First-principles data

Crystal; Symmetry; Case; Method; Result; experiment
In2Ga2SeTe3; Fmm2; -; GGA-PBEsol; "a-axis length 6.573 angstrom; b 11.53 angstrom; c-axis lattice parameter 11.66 angstrom; mass density 6.243 g/cc; nearest-neighbor distance averaged over all atoms 2.734 angstrom"; -
AlCuCl₂Br₂; Cm, no. 8; uniaxial strain ∥ [010]: +2%, transverse dimensions constant; PET-OMat-S+D3(BJ) (machine-learned potential); "strain energy 1.971 meV per atom; σ (uniaxial, tension positive) 1.327 GPa"; -
Zr2CN; P4/mmm; on the lattice of Nb2CN; GGA-PBEsol; softest optical mode frequency at q = 0 (negative if unstable) 246.8 cm^-1; -
Ta₂ScLuO₈; I4̄, no. 82; -; LAK; electron band mass 2.67 m0; -
L10-ordered iron platinum; -; 10 GPa; WC; "density of states N(E) averaged over approximately EF ± 0.2 eV 0.597 states/eV per atom; Fermi-surface average of vF 5.363 10⁵ m/s; spin polarization P close to the Fermi level -34.83 %; maximum local spin moment 2.858 μB"; FePt (P4/mmm): ordered moment 2.8 μB (for Fe, by neutron diffraction, on a bulk sample)
BiSeI; Pnma; -0.8% uniaxial strain along [010]; PBE+D3(BJ); "largest Bi–ligand distance in the first coordination shell 2.858 angstrom; mean lateral strain ε_lat 0.279 %"; -
wurtzite GaN; P63mc; -0.75% biaxial strain in the (0001) plane; GGA-PBEsol; cell volume per atom 11.2 A^3/atom; unstrained GaN (P63mc): volume 11.52 Å³/atom (diffraction)
orthorhombic zinc silicon nitride; -; uniaxial strain ∥ [001]: -3%, transverse dimensions constant; GGA-PBEsol; "hole effective mass (harmonic mean over directions) 1.064 m0; strain energy 13.61 meV per atom; σ (uniaxial, tension positive) -13.59 GPa"; -